1. BInNSb (#160): DFT-PBE N(E) within ~0.2 eV of E_F 0.137 states/eV per atom
2. C5Si3 (P3m1), at 2 GPa: DFT-PBEsol N(E) within ~0.2 eV of E_F 0.196 states/eV per atom
3. La3Si2 (#127), -0.5% equibiaxial strain in (110): RPBE N(E) within ~0.2 eV of E_F 1.095 states/eV per atom
4. NiPd (#187): DFT-PBEsol N(E) within ~0.2 eV of E_F 1.947 states/eV per atom, spin polarisation of the electronic states near the Fermi level -82.13 %, isotropic shear modulus μ (Hill approximation) 64.35 GPa, aggregate Young's modulus Y (VRH) 174.8 GPa, elastic stiffness coefficient c11 298.6 GPa, elastic stiffness coefficient c12 161.5 GPa
5. AlNb3PtTa3 (#146): SCAN N(E) within ~0.2 eV of E_F 1.182 states/eV per atom
6. Ga2PSb (#123), using the In2PSb cell parameters: WC N(E) within ~0.2 eV of E_F 0.670 states/eV per atom, average v_F 7.129 10⁵ m/s
7. Ge2Pd5PtSi (#6): DFT-PBEsol N(E) within ~0.2 eV of E_F 0.221 states/eV per atom
8. rock-salt PY (#225): DFT-r2SCAN N(E) within ~0.2 eV of E_F 0.074 states/eV per atom
9. CdMg3 (#221): DFT-PBEsol N(E) within ~0.2 eV of E_F 0.406 states/eV per atom, average v_F 10.36 10⁵ m/s
10. stannite Cu2MnS4Sn, biaxially strained by +2.25% in the (001) plane, cell otherwise fixed: DFT-PBEsol N(E) within ~0.2 eV of E_F 0.141 states/eV per atom, spin polarisation of the electronic states near the Fermi level 18.70 %, largest atomic spin magnetic moment 3.978 Bohr magnetons, strain energy 9.167 meV per atom, mean in-plane stress σ_∥ (positive = tensile) 3.343 GPa; vs observed: unstrained Cu2MnS4Sn (I-42m): ordered moment 4.28 μB (single crystal, for Mn, 2 K, single-crystal neutron diffraction)
11. ZrWHf2N4 (P-3m1): DFT-PBE N(E) within ~0.2 eV of E_F 0.443 states/eV per atom
12. CoFe2 (#139): WC (remark: not the ground state) N(E) within ~0.2 eV of E_F 1.719 states/eV per atom, average v_F 2.491 10⁵ m/s, spin polarisation of the electronic states near the Fermi level 39.54 %, largest atomic spin magnetic moment 1.887 Bohr magnetons